According to DFT-PBEsol, Nb₃Rh (Fm3̄m, #225) has an average volume per atom of 16.3 Å^3/atom. When Nb3Rh (Pm-3n) is measured, the volume is 16.73 Å³/atom (diffraction). At the DFT-r2SCAN level, Ba₂La₄As₃N₂ (I4/mmm, #139) shows an average volume per atom of 28.4 Å^3/atom. At the EAM (force field) level, MgPd2Ag6 (C2/m) shows an average volume per atom of 16.9 Å^3/atom. At the DFT-r2SCAN level, WTi3C4 (I4/mmm) shows an average volume per atom of 10.1 Å^3/atom.